DFT (PBEsol) gives Si2CGe [P3m1] a length of lattice vector a of 3.413 Å, a c-axis length of 5.937 Å, a density of 3.904 g/cm^3 and an average nearest-neighbour interatomic distance of 2.031 Å.
r2SCAN meta-GGA gives an ultrathin sheet of Hf3Zr2S10 (+0.5% uniaxial strain along a shortest lattice vector) a length of lattice vector a of 3.678 Å, a length of lattice vector b of 31.66 Å, an average nearest-neighbour interatomic distance of 2.547 Å, a geometric thickness (center to center of the outermost atoms) of 2.886 Å, a distance from hafnium to the closest atom in its first coordination shell of 2.537 Å and a distance from hafnium to the furthest atom in its first coordination sphere of 2.549 Å.
DFT-LDA gives Mg2ZnO3 [No. 164] (+2% biaxial strain in the (0001) plane) a length of lattice vector a of 3.022 Å, a c-axis length of 7.141 Å, a density of 4.762 g/cm^3, an average nearest-neighbour interatomic distance of 2.104 Å, a distance from oxygen to the closest atom in its first coordination shell of 2.095 Å and a distance from oxygen to the furthest atom in its first coordination sphere of 2.129 Å.
PBE+U gives EuSr3Ti4O12 [P4/mmm] a length of lattice vector a of 3.943 Å and a c-axis length of 15.77 Å.
DFT (PBEsol) gives ZrSiO4 [No. 186] a length of lattice vector a of 5.829 Å, a c-axis length of 9.493 Å, a density of 2.179 g/cm^3 and an average nearest-neighbour interatomic distance of 1.678 Å. When ZrSiO4 (zircon (high), I41/amd) is measured, the density is 4.68 g/cm³.
DFT (PBE) predicts that GaAlP2 [No. 8] (+2% biaxial strain in the (010) plane) has a length of lattice vector a of 20.57 Å, a length of lattice vector b of 3.847 Å, a c-axis length of 6.517 Å, a density of 3.066 g/cm^3, an average nearest-neighbour interatomic distance of 2.395 Å and a distance from gallium to the closest atom in its first coordination shell of 2.397 Å.
r2SCAN meta-GGA gives CsCl-type RuAl (at 6 GPa) a length of lattice vector a of 2.957 Å, a density of 8.226 g/cm^3, an average nearest-neighbour interatomic distance of 2.561 Å, a distance from ruthenium to the closest atom in its first coordination shell of 2.561 Å, a distance from ruthenium to the furthest atom in its first coordination sphere of 2.561 Å and a volume change of -2.515 %. Experiment gives RuAl (Pm-3m) at ambient pressure a = 2.992 Å (quoted from Fleischer et al.). Experiment gives RuAl (B2, Pm-3m) at ambient pressure a density of 7.95 g/cm³.
DFT (PBEsol) predicts that Fe3NiN [Pm-3m] (at 3 GPa) has a length of lattice vector a of 3.680 Å, a density of 8.004 g/cm^3, an average nearest-neighbour interatomic distance of 1.992 Å, a distance from nitrogen to the closest atom in its first coordination shell of 1.840 Å, a distance from nitrogen to the furthest atom in its first coordination sphere of 1.840 Å and a volume change of -2.866 %. Experiment gives Fe3NiN (cubic, Pm-3m) at ambient pressure a = 3.79 Å (293 K).
DFT (PBEsol) gives Mn2SSe [No. 187] (at 5 GPa) a length of lattice vector a of 3.337 Å, a c-axis length of 5.812 Å, a density of 6.546 g/cm^3, an average nearest-neighbour interatomic distance of 2.378 Å, a distance from manganese to the closest atom in its first coordination shell of 2.342 Å and a distance from manganese to the furthest atom in its first coordination sphere of 2.663 Å.
DFT (PBE) predicts that BiRuO3 [R3c] (+0.8% biaxial strain in the (0001) plane) has a length of lattice vector a of 5.842 Å, a c-axis length of 12.60 Å, a density of 9.579 g/cm^3, an average nearest-neighbour interatomic distance of 2.137 Å, a distance from oxygen to the closest atom in its first coordination shell of 2.073 Å and a distance from oxygen to the furthest atom in its first coordination sphere of 2.088 Å.
rev-vdW-DF2 gives W3VS5Se3 [No. 156] a length of lattice vector a of 3.217 Å, a c-axis length of 25.11 Å, a density of 7.378 g/cm^3, an average nearest-neighbour interatomic distance of 2.443 Å, a distance from vanadium to the closest atom in its first coordination shell of 2.337 Å and a distance from vanadium to the furthest atom in its first coordination sphere of 2.494 Å.
PBE+U gives Na2Mn3O7 [No. 2] a length of lattice vector a of 6.824 Å, a length of lattice vector b of 6.836 Å and a c-axis length of 7.694 Å. As measured, it has a = 6.604, b = 6.851, c = 7.527 Å (synchrotron powder XRD, on the paper's own axes).
PBE+D3(BJ) predicts that NbMoSe2S2 [P3m1] (-1% uniaxial strain along [1-100]) has a length of lattice vector a of 3.264 Å, a c-axis length of 12.31 Å, a density of 5.967 g/cm^3, an average nearest-neighbour interatomic distance of 2.468 Å, a distance from molybdenum to the closest atom in its first coordination shell of 2.410 Å and a distance from molybdenum to the furthest atom in its first coordination sphere of 2.539 Å.
PBE+U gives Cr9Ag2CuO16 [P-4m2] a length of lattice vector a of 6.021 Å and a c-axis length of 8.826 Å.
DFT (PBE) gives Ti3Mn12Sn [No. 8] a length of lattice vector a of 8.311 Å, a length of lattice vector b of 5.854 Å, a c-axis length of 8.229 Å and a conventional unit cell angle β of 90.40 deg.
DFT (PBE) gives TaNbC2 [No. 8] a length of lattice vector a of 10.50 Å, a length of lattice vector b of 3.169 Å, a c-axis length of 8.936 Å, a density of 11.02 g/cm^3, an average nearest-neighbour interatomic distance of 2.227 Å and a conventional unit cell angle β of 115.2 deg.